{"compound": "zinc-blende InP", "space_group": "F-43m", "system": "-1.5% [111] uniaxial strain", "method": "PET-MAD-S 1.6 (machine-learned potential)", "average κL at 300 K [W/m·K]": 69.38, "in-plane (⊥ c) lattice thermal conductivity at 300 K [W/m·K]": 70.40, "lattice thermal conductivity in the c direction at 300 K [W/m·K]": 67.33, "orientation-averaged phonon thermal conductivity at 300 K for isotopically pure material [W/m·K]": 70.05, "experiment": "InP (F-43m): thermal conductivity = 0.68 W/(cm K) (300 K, n-type); unstrained InP (cubic, F-43m): thermal conductivity = 68 W/(m K) (300 K), thermal conductivity = 70 W/(m K)"}
{"compound": "delafossite AgInO2", "space_group": "R-3m", "method": "PET-OMAD-S (machine-learned potential)", "average κL at 300 K [W/m·K]": 12.43, "in-plane (⊥ c) lattice thermal conductivity at 300 K [W/m·K]": 10.94, "lattice thermal conductivity in the c direction at 300 K [W/m·K]": 15.40, "orientation-averaged phonon thermal conductivity at 300 K for isotopically pure material [W/m·K]": 12.48}
{"compound": "cubic BaF2", "system": "P = 2 GPa", "method": "PET-OMAD-S+D3(BJ) (machine-learned potential)", "average κL at 300 K [W/m·K]": 10.51, "orientation-averaged phonon thermal conductivity at 300 K for isotopically pure material [W/m·K]": 10.55, "experiment": "BaF2 (Fm-3m) at ambient pressure: thermal conductivity = 0.109 W/(cm K) (single crystal, 305 K)"}
{"compound": "wurtzite CdS", "method": "PET-OMat-S (machine-learned potential)", "average κL at 300 K [W/m·K]": 14.89, "in-plane (⊥ c) lattice thermal conductivity at 300 K [W/m·K]": 14.51, "lattice thermal conductivity in the c direction at 300 K [W/m·K]": 15.66, "orientation-averaged phonon thermal conductivity at 300 K for isotopically pure material [W/m·K]": 15.60, "experiment": "thermal conductivity = 15.9 W/(m K) (287 K), thermal conductivity = 14 W/(m K) (greenockite, in the basal plane), thermal conductivity = 16 W/(m K) (greenockite, along c)"}
{"compound": "BeTe", "space_group": "F-43m", "method": "PET-MAD-S 1.6 (machine-learned potential)", "average κL at 300 K [W/m·K]": 73.18, "orientation-averaged phonon thermal conductivity at 300 K for isotopically pure material [W/m·K]": 120.8}
{"compound": "GaAlP2", "space_group": "P3m1", "system": "P = 8 GPa", "method": "PET-OMAD-S+D3(BJ) (machine-learned potential)", "average κL at 300 K [W/m·K]": 35.90, "in-plane (⊥ c) lattice thermal conductivity at 300 K [W/m·K]": 37.95, "lattice thermal conductivity in the c direction at 300 K [W/m·K]": 31.78, "orientation-averaged phonon thermal conductivity at 300 K for isotopically pure material [W/m·K]": 36.73}
{"compound": "zinc-blende AlAs", "space_group": "F-43m", "method": "PET-OMAD-S (machine-learned potential)", "average κL at 300 K [W/m·K]": 63.84, "orientation-averaged phonon thermal conductivity at 300 K for isotopically pure material [W/m·K]": 63.84, "experiment": "thermal conductivity = 0.8 W/(cm K) (300 K)"}
{"compound": "fluorite CaF2", "system": "biaxial ε∥ = +1.5%, (001) plane", "method": "PET-OMat-S (machine-learned potential)", "average κL at 300 K [W/m·K]": 5.109, "in-plane (⊥ c) lattice thermal conductivity at 300 K [W/m·K]": 4.970, "lattice thermal conductivity in the c direction at 300 K [W/m·K]": 5.388, "orientation-averaged phonon thermal conductivity at 300 K for isotopically pure material [W/m·K]": 5.122, "experiment": "unstrained CaF2 (Fm-3m): thermal conductivity = 10 W/(m K) (295 K), thermal conductivity = 9.7 W/(m K)"}